Q: What does r2SCANh give for InGa15As12P4 (R3m)?
A: The computed E_g is 1.7 eV.

Task: estimate the r²SCAN result for Mg2Pt2Ga (P-3m1).
Answer: computed E_g 0.0 eV

Q: What does r2SCAN+rVV10 give for Ge2SeS (P21/m)?
A: The computed E_g is 1.2 eV.
When Ge2SeS (alloy, Pnma) is measured, the band gap is 1.28 eV (optical absorption).

Q: What does r²SCAN give for lead palladium oxide (PbPdO2) (Imma)?
A: The computed E_g is 0.0 eV.

Task: estimate the HSE result for cubic double perovskite Ba2YBiO6.
Answer: computed E_g 4.0 eV

Task: estimate the GW (G₀W₀@r2SCAN) result for Sr2InTaO6 (P21/c) (start: r²SCAN).
Answer: computed E_g 6.5 eV
In the lab, it shows a band gap of 3.84 eV (powder, diffuse reflectance).

Q: What does HSE give for cesium terbium fluoride (Cs3TbF6) (Fm-3m) (remark: 4f levels left out)?
A: The computed E_g is 7.7 eV.

Task: estimate the HSE result for BaW2O6 (Pnnm).
Answer: computed E_g 0.0 eV